Simulation summary

crystal	symmetry	system	method	remark	result	lab value
beta-silicon nitride	-	+0.5% isotropic strain within the (0001) plane	PET-OMat-S (machine-learned potential)	-	average volume per atom 10.7 Å^3/atom	unstrained Si3N4 (P63/m): volume 10.40 Å³/atom (295 K, diffraction)
Pt5 Se1 Zn1	P4/mmm	-	r2SCAN meta-GGA	-	mass density 16.56 g/cm³; average nearest-neighbor distance 2.650 Å; a 3.921 Å; c 7.306 Å; first-shell ⟨d⟩ at the Pt site 2.738 Å	-
Sb1 Te1 Zn1	Pmn21	-	PET-OMat-S (machine-learned potential)	-	bulk elastic modulus 41 GPa	-
Hf3 In1 Ir6 Mg2	Immm	-	DFT-LDA	doubtful: it includes the strain energy of another functional's geometry	mixing energy relative to MgHfIr2 and InHfIr2 in the Fm-3m structure 18.92 meV atom⁻¹	-